Computed values

crystal	space group	case	theory	remark	result	experiment
GaAl₅P₅As	P3m1	-	DFT-r2SCAN	-	computed widest gap near the Fermi level 1.602 eV; computed gap between filled and empty levels 1.602 eV	-
Tl₂ZrBr₆	C2/m	Zn substitutional on Tl, 1 out of 8	ωB97X	doubtful	computed widest gap near the Fermi level 5.735 eV	-
TlGeI₃	Pnma	neutral Ge monovacancy, 40-atom supercell	DFT-PBEsol	-	computed widest gap near the Fermi level 1.708 eV; computed gap between filled and empty levels 0.000 eV	-
InGa₅P₆	Pmm2	neutral In on the Ga site (site 2 of 3), 24-atom supercell	TM	-	computed widest gap near the Fermi level 1.371 eV; computed gap between filled and empty levels 1.371 eV	-
half-Heusler ScRhTe	-	Ir substitutional on Rh, 1 out of 8	HISS	-	computed widest gap near the Fermi level 1.127 eV; computed gap between filled and empty levels 1.127 eV	-
scheelite-type BaWO4	I41/a	-	DFT-HSE06	-	computed widest gap near the Fermi level 6.233 eV; computed gap between filled and empty levels 6.233 eV	-
HfTiO₄	P-42₁m	-	mBJ	-	computed widest gap near the Fermi level 3.308 eV; computed gap between filled and empty levels 3.308 eV	HfTiO4 (orthorhombic, Pbcn): optical gap = 3.42 eV (film, annealed, indirect allowed transition, XPS Hf:Ti 0.38:0.62, optical absorption)
CdHg₄ZnS₆	Cm	neutral Hg monovacancy (site 1 of 2), 36-atom supercell	DFT-HSE06	-	computed widest gap near the Fermi level 1.241 eV; computed gap between filled and empty levels 0.000 eV	-
Sr₂ZnSi₂O₇	P-42₁m	Sb substitutional on Zn, 1 out of 4	DFT-HSE06	-	computed widest gap near the Fermi level 1.946 eV; computed gap between filled and empty levels 1.946 eV; net spin moment of the cell 1 μB; largest spin moment on one atom 0.198 μB	-
Cd₄ZnSSe₄	R3m	neutral interstitial S, 30-atom supercell	DFT-PBEsol	-	computed widest gap near the Fermi level 0.355 eV; computed gap between filled and empty levels 0.355 eV	-
HfTi₂O₆	P1	neutral O monovacancy (site 3 of 6), 36-atom supercell	r2SCAN+rVV10	-	computed widest gap near the Fermi level 2.752 eV; computed gap between filled and empty levels 0.309 eV	-
Mg2GeO4	Fd-3m	-	DFT-HSE06	-	computed widest gap near the Fermi level 5.234 eV; computed gap between filled and empty levels 5.234 eV	Mg2GeO4 (spinel, Fd-3m): optical gap = 5.1 eV (film, spectroscopic ellipsometry)
Be₃Cd₁₂As₂Se₁₃	I-4	well-separated dopants	HSE12	-	computed widest gap near the Fermi level 1.201 eV; computed gap between filled and empty levels 0.421 eV; net spin moment of the cell 2 μB; largest spin moment on one atom 0.365 μB	-
wolframite-type MgMoO4	P2/c	Sc substituting for Mo, 1 in 4	M05	-	computed widest gap near the Fermi level 3.250 eV; computed gap between filled and empty levels 3.250 eV; net spin moment of the cell 3 μB; largest spin moment on one atom 0.820 μB	undoped MgMoO4 (C2/m): band gap = 4.97 eV (single crystal, optical absorption edge)
Pb₆SSeTe₄	P1	neutral Te monovacancy (site 3 of 4), 36-atom supercell	DFT-r2SCAN	-	computed widest gap near the Fermi level 0.633 eV; computed gap between filled and empty levels 0.633 eV	-
HgZn₃S₃Te	R3m	neutral Zn monovacancy (site 2 of 3), 32-atom supercell	DFT-HSE06	doubtful: the moment doesn't fit the electron count, so bands are partly filled on this k-mesh	computed widest gap near the Fermi level 0.536 eV; computed gap between filled and empty levels 0.000 eV; net spin moment of the cell 1 μB; largest spin moment on one atom 0.336 μB	-
SrO₆Br₂	Cc	-	DFT-PBEsol	-	computed widest gap near the Fermi level 4.207 eV; computed gap between filled and empty levels 4.207 eV	-
BaLaNO	Pmc21	P substituting for N, 12.5% P	evGW0@PBEsol	-	computed widest gap near the Fermi level 1.836 eV; computed gap between filled and empty levels 1.836 eV	-
CoB₂O₄	C2/c	Ga substitutional on Co, 12.5% Ga doping	HISS	not the ground state; doubtful	computed widest gap near the Fermi level 1.471 eV	-
Ba₄BiI₅	Immm	neutral Ba monovacancy (7-fold site), 30-atom supercell	DFT-PBEsol	-	computed widest gap near the Fermi level 1.157 eV; computed gap between filled and empty levels 0.000 eV	-
K₃NaFe₂O₈	P-3m1	Mn substitutional on Fe, 1 out of 4	DFT-PBEsol	doubtful	computed widest gap near the Fermi level 0.663 eV	-
SrTe₂	Pnma	neutral Sr monovacancy, 24-atom supercell	DFT-r2SCAN	-	computed widest gap near the Fermi level 0.797 eV; computed gap between filled and empty levels 0.000 eV	-
GaAl₃As₂Sb₂	P-4m2	neutral Al on the As site, 32-atom supercell	TASK	-	computed widest gap near the Fermi level 1.335 eV; computed gap between filled and empty levels 0.000 eV	-
ilmenite-type ZnGeO3	R-3	-	DFT-HSE06	-	computed widest gap near the Fermi level 4.446 eV; computed gap between filled and empty levels 4.446 eV	-